Within DFT (r2SCAN), hexagonal WSi2 (space group No. 180) (+1.6% uniaxial strain along [1-100]) is found to have a lattice constant a of 4.635 Å, a unit cell dimension c of 6.579 Å, a density of 9.853 g cm⁻³, an average nearest-neighbour interatomic distance of 2.556 Å, a minimum distance from W to its nearest neighbors of 2.569 Å and a first-shell W bond distance (max.) of 2.717 Å. In experiments on unstrained WSi2 (CrSi2 type (C40), P6222), the density is 10.12 g/cm³ (X-ray density). In experiments on unstrained WSi2 (hexagonal C40, P6222), a = 4.61, c = 6.415 Å (metastable phase).

Co4Ag3Al (space group No. 8) (no spin) was studied in DFT (r2SCAN), where its lattice constant a equals 8.950 Å, its cell parameter along the b axis equals 2.720 Å, its unit cell dimension c equals 9.073 Å, its density equals 9.232 g cm⁻³ and its average nearest-neighbour interatomic distance equals 2.475 Å.

Within DFT (r2SCAN), V3Ni (space group No. 223) (-1% uniaxial strain along [111]) is found to have a lattice constant a of 4.636 Å, a density of 7.051 g cm⁻³, an average nearest-neighbour interatomic distance of 2.384 Å, a minimum distance from Ni to its nearest neighbors of 2.583 Å, a first-shell Ni bond distance (max.) of 2.600 Å and an average lateral strain of 0.335 %. Measurements on unstrained V3Ni (A15, Pm-3n) find a = 4.71 Å.

Within hybrid DFT (HSE06), Ca3WO6 (space group P21/c) (+1.5% biaxial strain in the (100) plane) is found to have a lattice constant a of 5.520 Å, a cell parameter along the b axis of 5.906 Å, a unit cell dimension c of 9.879 Å, a density of 5.038 g cm⁻³, an average nearest-neighbour interatomic distance of 2.046 Å and a minimum distance from W to its nearest neighbors of 1.913 Å. Experiment gives Ca3WO6 (P21/c) a = 5.546, b = 5.809 Å (powder X-ray diffraction, on the paper's own axes).

Ta2Co (space group No. 140) (-1.6% uniaxial strain along [001]) was studied in DFT (r2SCAN), where its lattice constant a equals 6.111 Å, its unit cell dimension c equals 4.890 Å, its density equals 15.31 g cm⁻³, its average nearest-neighbour interatomic distance equals 2.547 Å, its minimum distance from Ta to its nearest neighbors equals 2.599 Å and its first-shell Ta bond distance (max.) equals 3.243 Å. In the lab, unstrained Ta2Co (I4/mcm) shows a = 6.116, c = 4.969 Å (diffraction).

ZrPd2Cu (space group I4/mmm) was studied in DFT (r2SCAN), where its lattice constant a equals 3.982 Å, its unit cell dimension c equals 7.835 Å, its density equals 9.826 g cm⁻³ and its average nearest-neighbour interatomic distance equals 2.793 Å.

Within DFT (r2SCAN), Sc2InGaO6 (space group No. 146) (-0.75% uniaxial strain along [11-20]) is found to have a lattice constant a of 5.304 Å, a unit cell dimension c of 14.23 Å, a density of 5.351 g cm⁻³, an average nearest-neighbour interatomic distance of 2.024 Å, a minimum distance from Sc to its nearest neighbors of 2.049 Å and a first-shell Sc bond distance (max.) of 2.200 Å.

Within DFT (r2SCAN), Ga8Si3GeO4 (space group No. 5) (-3% biaxial strain in the (100) plane) is found to have a lattice constant a of 7.299 Å, a cell parameter along the b axis of 10.20 Å, a unit cell dimension c of 6.915 Å, a density of 5.022 g cm⁻³, an average nearest-neighbour interatomic distance of 2.116 Å and a minimum distance from Ga to its nearest neighbors of 2.036 Å.

27H-SiC (+0.5% biaxial strain in the (0001) plane) was studied in hybrid DFT (HSE06), where its lattice constant a equals 3.089 Å, its unit cell dimension c equals 67.79 Å, its density equals 3.209 g cm⁻³, its average nearest-neighbour interatomic distance equals 1.887 Å, its minimum distance from C to its nearest neighbors equals 1.886 Å and its first-shell C bond distance (max.) equals 1.892 Å. When unstrained SiC (27H, P3m1) is measured, a = 3.079, c = 67.996 Å. When unstrained SiC (moissanite (hexagonal), P63mc) is measured, the density is 3.2 g/cm³.

CsSbCl6 (space group No. 166) was studied in hybrid DFT (HSE06), where its lattice constant a equals 7.094 Å, its unit cell dimension c equals 19.21 Å, its density equals 2.780 g cm⁻³ and its average nearest-neighbour interatomic distance equals 2.579 Å.

CuSbAs2 (space group No. 122) (+1.5% biaxial strain in the (001) plane) was studied in DFT (r2SCAN), where its lattice constant a equals 5.857 Å, its unit cell dimension c equals 11.44 Å, its density equals 5.672 g cm⁻³, its average nearest-neighbour interatomic distance equals 2.453 Å, its minimum distance from Sb to its nearest neighbors equals 2.668 Å and its first-shell Sb bond distance (max.) equals 2.668 Å.

CoPd2Ni4 (space group No. 160) was studied in DFT (PBEsol), where its lattice constant a equals 2.574 Å, its unit cell dimension c equals 43.12 Å, its density equals 10.20 g cm⁻³ and its average nearest-neighbour interatomic distance equals 2.491 Å.

Sc2TaNbO8 (space group Pnc2) was studied in DFT (r2SCAN), where its lattice constant a equals 5.028 Å, its cell parameter along the b axis equals 4.534 Å, its unit cell dimension c equals 12.20 Å, its density equals 5.874 g cm⁻³, its average nearest-neighbour interatomic distance equals 1.967 Å and its minimum distance from O to its nearest neighbors equals 1.891 Å.

Within rVV10, C14H6Br2O2 (space group No. 2) (at 2 GPa) is found to have a lattice constant a of 6.834 Å, a cell parameter along the b axis of 7.826 Å, a unit cell dimension c of 10.97 Å, a density of 2.422 g cm⁻³, an average nearest-neighbour interatomic distance of 1.258 Å and a minimum distance from C to its nearest neighbors of 1.086 Å.

Within r²SCAN+D3(BJ), W3MoSe6Te2 (space group No. 25) is found to have a lattice constant a of 3.359 Å, a cell parameter along the b axis of 13.41 Å, a unit cell dimension c of 5.811 Å, a density of 8.735 g cm⁻³ and an average nearest-neighbour interatomic distance of 2.561 Å.

C5H3I2N (space group Fmm2) (at 1 GPa) was studied in HSE06+D3, where its lattice constant a equals 6.650 Å, its cell parameter along the b axis equals 16.82 Å, its unit cell dimension c equals 6.095 Å, its density equals 3.224 g cm⁻³, its average nearest-neighbour interatomic distance equals 1.331 Å and its minimum distance from I to its nearest neighbors equals 2.094 Å. When C5H3I2N (Fmm2) is measured, a = 6.804, b = 17.011, c = 6.196 Å (148 K, diffraction, on the paper's own axes).

SrBiFeNbO6 (space group No. 146) (-2.25% biaxial strain in the (0001) plane) was studied in DFT (r2SCAN), where its lattice constant a equals 5.642 Å, its unit cell dimension c equals 13.96 Å, its density equals 7.008 g cm⁻³, its average nearest-neighbour interatomic distance equals 2.051 Å, its minimum distance from O to its nearest neighbors equals 1.901 Å and its first-shell O bond distance (max.) equals 2.139 Å.

Within DFT (r2SCAN), Sn6Ge5Si5 (space group P3m1) (-1% biaxial strain in the (0001) plane) is found to have a lattice constant a of 4.151 Å, a unit cell dimension c of 27.66 Å, a density of 4.892 g cm⁻³, an average nearest-neighbour interatomic distance of 2.514 Å, a minimum distance from Si to its nearest neighbors of 2.371 Å and a first-shell Si bond distance (max.) of 2.621 Å.

Within DFT (r2SCAN), Zr2PdSi2 (space group No. 71) (at 4.5 GPa) is found to have a lattice constant a of 3.778 Å, a cell parameter along the b axis of 5.359 Å, a unit cell dimension c of 8.174 Å, a density of 6.924 g cm⁻³, an average nearest-neighbour interatomic distance of 2.534 Å and a minimum distance from Pd to its nearest neighbors of 2.416 Å.

PtNi3Ge4 (space group No. 6) was studied in DFT (r2SCAN), where its lattice constant a equals 5.407 Å, its cell parameter along the b axis equals 3.517 Å, its unit cell dimension c equals 5.936 Å, its density equals 9.734 g cm⁻³, its average nearest-neighbour interatomic distance equals 2.368 Å and its β (conventional cell) equals 90.11 degrees.

Pb3Sn3S4Se2 (space group No. 156) was studied in DFT (r2SCAN) (remark: doubtful: the cells may differ in a second way, such as a distortion that only some of them made, so their differences needn't come from the stated change), where its lattice constant a equals 4.208 Å, its unit cell dimension c equals 20.86 Å, its density equals 6.562 g cm⁻³, its average nearest-neighbour interatomic distance equals 2.897 Å, its minimum distance from Pb to its nearest neighbors equals 2.894 Å and its first-shell Pb bond distance (max.) equals 3.104 Å.

C15H10O2 (space group No. 2) (at 4.5 GPa) was studied in HSE06+D3, where its lattice constant a equals 3.454 Å, its cell parameter along the b axis equals 8.928 Å, its unit cell dimension c equals 14.19 Å, its density equals 1.750 g cm⁻³, its average nearest-neighbour interatomic distance equals 1.144 Å and its minimum distance from C to its nearest neighbors equals 1.075 Å. As measured, C15H10O2 (P-1) has a = 3.89, b = 9.384, c = 14.852 Å (single crystal, 296 K, single-crystal X-ray diffraction, on the paper's own axes).

PtSi4 (space group No. 68) (at 7.5 GPa) was studied in DFT (r2SCAN), where its lattice constant a equals 5.438 Å, its cell parameter along the b axis equals 9.804 Å, its unit cell dimension c equals 5.474 Å, its density equals 6.997 g cm⁻³, its average nearest-neighbour interatomic distance equals 2.401 Å and its minimum distance from Pt to its nearest neighbors equals 2.459 Å.

Within DFT (r2SCAN), ScH3 (space group No. 167) (at 10 GPa) is found to have a lattice constant a of 4.005 Å, a unit cell dimension c of 15.02 Å, a density of 2.292 g cm⁻³ and an average nearest-neighbour interatomic distance of 1.893 Å.